Computed values

With rev-vdW-DF2, we obtain for MnPS3 (C2/m) (+0.8% biaxial strain in the (001) plane) a maximum spin magnetic moment on a single atom of 4.170 μB, a strain energy of 0.917 meV/atom and a half-trace of the in-plane stress tensor (compression negative) of 1.031 GPa. As measured, unstrained MnPS3 (C2/m) has an ordered moment of 4.43 μB (for Mn, by neutron diffraction).

Calculations on ZrGeSi2O8 (I-4) with SevenNet-0+D3(BJ) (machine-learned potential) yield a mean atomic volume of 9.3 Å^3/atom.

With MACE-MPA-0 (machine-learned potential), we obtain for ordered Ga0.25Sc0.75N (Pmm2) a mean atomic volume of 12.9 Å^3/atom.

Calculations on Ni3Pd3GeSi2 (Pm) (under uniaxial strain of -3% in the [100] direction) with PET-OMat-S (machine-learned potential) yield a strain energy of 4.505 meV/atom and an axial stress under uniaxial loading (tensile positive) of -3.576 GPa.

With DFT (r2SCAN), we obtain for macedonite (TiPbO3) an a-axis length of 3.842 Å, a crystal density of 7.601 g/cm^3 and an average distance from each atom to its closest neighbor of 1.982 Å. Experiment gives it a = 3.904, c = 4.151 Å (tetragonal) and a density of 7.9 g/cm³ (single crystal).

With DFT (r2SCAN), we obtain for MnCa8Si2O14 (C2) a maximum spin magnetic moment on a single atom of 2.830 μB.

Calculations on AlOCl (Pmmn) with PBE+D3(BJ) (remark: without LO-TO splitting) yield a highest Γ-point phonon frequency of 794 cm^-1.

Calculations on CoMg2Ba2F10 (C2/m) with PBE+U yield a mean atomic volume of 13.9 Å^3/atom.

Calculations on 4H-SiC with DFT-PBE yield a mean atomic volume of 10.5 Å^3/atom. In experiments on SiC (24-layer polytype, R3m), the volume is 10.37 Å³/atom (diffraction).

With DFT-PBE, we obtain for YLa3O6 (P3m1) a mean atomic volume of 15.9 Å^3/atom.

Calculations on wurtzite BeO (P63mc) ((10-10) in-plane biaxial strain of +0.8%) with DFT-PBEsol yield a strain energy of 1.183 meV/atom and a half-trace of the in-plane stress tensor (compression negative) of 3.834 GPa.

With PBE+D3(BJ), we obtain for ReZrS3Te (P3m1) a density of states N(E) averaged over approximately E_F ± 0.2 eV of 0.881 states/eV per atom.

With PBE+D3(BJ), we obtain for Bi3InTe3 (R3m) ((0001) in-plane biaxial strain of +2%) an a-axis length of 4.397 Å, a c-axis lattice parameter of 40.91 Å, a crystal density of 8.180 g/cm^3, an average distance from each atom to its closest neighbor of 3.093 Å, a distance from indium to the closest atom in its first coordination shell of 2.981 Å and a largest In–ligand distance in the first coordination shell of 3.270 Å.

With PET-OMat-S (machine-learned potential), we obtain for ordered Hf0.5Zr0.5N (P-6m2) ((0001) in-plane biaxial strain of -1.6%) a strain energy of 10.49 meV/atom and a half-trace of the in-plane stress tensor (compression negative) of -8.928 GPa.

Calculations on ordered Mg0.5Zn0.5O (Cm) with MACE-MPA-0 (machine-learned potential) yield an energy difference ΔE with respect to the C2/m ordered configuration of -0.653 meV/atom.

Calculations on GeSc2TiO6 (R3) (+2% biaxial strain parallel to (0001), zero out-of-plane strain) with PET-OMAD-S+D3(BJ) (machine-learned potential) yield a strain energy of 11.73 meV/atom and a half-trace of the in-plane stress tensor (compression negative) of 7.884 GPa.

Calculations on Hf4CN2 (Cmme) (at 2.5 GPa) with DFT-PBEsol yield a density of states N(E) averaged over approximately E_F ± 0.4 eV of 0.464 states/eV per atom.

With DFT-PBEsol, we obtain for Sb2AlP2As (P3m1) a crystal density of 4.039 g/cm^3, an average distance from each atom to its closest neighbor of 2.516 Å, an a-axis length of 3.836 Å, a c-axis lattice parameter of 13.14 Å and a ⟨d⟩ from the Sb site to its 4 NNs of 2.865 Å.

With DFT (r2SCAN), we obtain for ordered Al0.5Ga0.5As (F-43m) (remark: doubtful: it includes the strain energy of another functional's geometry) an energy difference ΔE with respect to the P-4m2 ordered configuration of -0.922 meV/atom.

With DFT (r2SCAN), we obtain for sillimanite (Al2SiO5) (Pnma) (+0.8% biaxial strain in the (100) plane) a theoretical direct gap E_g,dir of 6.046 eV. Experimentally, unstrained Al2SiO5 (Pnma) has a band gap of 9.1 eV (single crystal, XPS valence edge plus core-level electron energy loss onset).

With DFT-PBE, we obtain for Pb3Hg3Sb2WO14 (P321) a theoretical bandgap energy of 1.84 eV.

With DFT-PBE, we obtain for ordered CoGe0.5Si0.5 (P21) (strained +5.4% in shear between [010] and [100]) an average distance from each atom to its closest neighbor of 2.325 Å, a distance from cobalt to the closest atom in its first coordination shell of 2.286 Å and a largest Co–ligand distance in the first coordination shell of 2.882 Å.

With SevenNet-0 (machine-learned potential), we obtain for ordered Sc0.75In0.25N (Cmmm) (under uniaxial strain of -2% in the [001] direction) a mean atomic volume of 11.7 Å^3/atom.

With DFT (r2SCAN), we obtain for Nb3SnPb2O9 (P-3m1) (+1.6% biaxial strain parallel to (0001), zero out-of-plane strain) a density of states N(E) averaged over approximately E_F ± 0.4 eV of 0.369 states/eV per atom, a strain energy of 8.207 meV/atom and a half-trace of the in-plane stress tensor (compression negative) of 5.993 GPa.